Compound & Space group & Case & Method & Remark & Volume [A^3/atom] & observed \\
\hline
trigonal Al$_{3}$CuNi$_{2}$ & P3m1 & - & AM05 & - & 12.8 & - \\
orthorhombic Ca$_{5}$Ga$_{2}$P$_{4}$ & Cmce & at 4 GPa & DFT-PBEsol & - & 23.8 & - \\
rhombohedral C$_{5}$Ta$_{3}$W$_{2}$ & R$\bar{3}$m & - & PET-OMAD-S (machine-learned potential) & - & 10.7 & - \\
hexagonal Br$_{3}$La & P6$_{3}$/mmc & - & PBEsol+D3(BJ) & - & 27.3 & Br3La (P63/m): volume 30.98 Å³/atom (diffraction) \\
orthorhombic CdFeZn$_{5}$ & Ama2 & - & DFT-PBEsol & - & 14.9 & - \\
monoclinic C$_{4}$H$_{21}$NO$_{6}$ & P2$_{1}$/m & at 0.5 GPa & r2SCAN+D3(BJ) & doubtful: two programs disagree under rVV10 & 7.4 & C4H21NO6 (P21/m) at ambient pressure: volume 8.27 Å³/atom (100 K, diffraction) \\
tetragonal ordered Mg$_{0.5}$Zn$_{0.5}$Se & P4/mmm & - & SevenNet-0 (machine-learned potential) & - & 20.3 & - \\
tetragonal MnTa$_{2}$ & I4/mmm & - & AM05 & - & 15.1 & - \\